At the MACE-MPA-0 (machine-learned potential) level, IrCu (No. 123) shows a shear modulus (Hill average) of 65.58 GPa, a Young's modulus (Hill average) of 178.8 GPa, an elastic constant C11 of 356.0 GPa, an elastic constant C12 of 175.5 GPa, an elastic constant C13 of 186.0 GPa and an elastic constant C33 of 219.1 GPa.
At the LDA level, Ge2SSe (No. 123) (pressurized to 2 GPa) shows a theoretical band gap of 0.0 eV. In the lab, Ge2SSe (alloy, Pnma) at ambient pressure shows a band gap of 1.28 eV (optical absorption).